At the DFT (LDA) level, BaZn2AlGe (Imm2) shows a mean atomic volume of 20 A^3/atom.

In experiments on Ni2In3 (P-3m1), the volume is 17.65 Å³/atom (diffraction). At the r²SCAN+rVV10 level, Ni2In3 (P-3m1) shows a mean atomic volume of 17 A^3/atom.

Experiment gives CrPt3 (Pm-3m) a volume of 14.52 Å³/atom (diffraction). According to PET-OMat-S (machine-learned potential), L12 CrPt3 (Pm-3m) has a mean atomic volume of 15 A^3/atom.

As measured, CsAu3S2 (P-3m1) has a volume of 28.11 Å³/atom (diffraction). At the DFT (r2SCAN) level, CsAu3S2 (P-3m1) shows a mean atomic volume of 30 A^3/atom.

At the PBEsol+D3(BJ) level, BSe (boron monoselenide) (P-3m1) shows a mean atomic volume of 15 A^3/atom.

According to DFT (LDA), RbLiMgS2 (I-4m2) has a mean atomic volume of 22 A^3/atom.

According to rev-vdW-DF2, SnPtS4 (P-3m1) (+1.5% uniaxial strain along [1-100]) has a mean atomic volume of 21 A^3/atom.

At the DFT (PBEsol) level, AuAgAl2 (P4/mmm) shows a mean atomic volume of 16 A^3/atom.

According to MS2, Ca2PdAu (Fm-3m) (-1% biaxial strain in the (110) plane) has a mean atomic volume of 22 A^3/atom.

As measured, Ba2LaRuO6 (P-1) at ambient pressure has a volume of 15.59 Å³/atom (diffraction). At the PET-OMat-S (machine-learned potential) level, Ba2LaRuO6 (P-1) (at 4 GPa) (remark: not the ground state) shows a mean atomic volume of 16 A^3/atom.

According to DFT (LDA), Y3PdAg2 (P4/mmm) (at 1.5 GPa) has a mean atomic volume of 21 A^3/atom.

At the rVV10 level, Zn4SeS2Te (Pmm2) shows a mean atomic volume of 23 A^3/atom.

At the rev-vdW-DF2 level, ScPdSn (F-43m) shows a mean atomic volume of 22 A^3/atom.

Measurements on unstrained SnCu (P63/mmc) find a volume of 19.33 Å³/atom (diffraction). According to MS-B86bl, NiAs-type SnCu (+2% biaxial strain in the (0001) plane) has a mean atomic volume of 19 A^3/atom.

According to DFT (r2SCAN), CsK2RbAu2P2 (Pm) (-1% biaxial strain in the (001) plane) has a mean atomic volume of 31 A^3/atom.

As measured, Rb2Se (Fm-3m) has a volume of 42.97 Å³/atom (diffraction). According to PET-MAD-S 1.6 (machine-learned potential), antifluorite rubidium selenide has a mean atomic volume of 43 A^3/atom.

At the TPSS level, PbSeS (Ima2) shows a mean atomic volume of 25 A^3/atom.

At the r²SCAN+D3(BJ) level, GaAlTeSSe (P1) shows a mean atomic volume of 26 A^3/atom.

At the PET-OMat-S (machine-learned potential) level, In2Al2As3Sb (R3m) shows a mean atomic volume of 28 A^3/atom.

According to DFT (r2SCAN), Zn3SSe2 (I-4m2) has a mean atomic volume of 22 A^3/atom.

At the OFR2 level, Ca2MgPAs (Cmc21) shows a mean atomic volume of 24 A^3/atom.

Experiment gives unstrained BaRuO3 (R-3m) a volume of 13.78 Å³/atom (diffraction). According to hybrid DFT (HSE06), 9R-barium ruthenate (R-3m) (-1.6% uniaxial strain along [0001]) has a mean atomic volume of 13 A^3/atom.

According to r²SCAN+SOC, ZrZnSn2 (P4/mmm) has a mean atomic volume of 21 A^3/atom.

At the DFT (LDA) level, Sr2CdO3 (I4/mmm) (at 8 GPa) shows a mean atomic volume of 14 A^3/atom.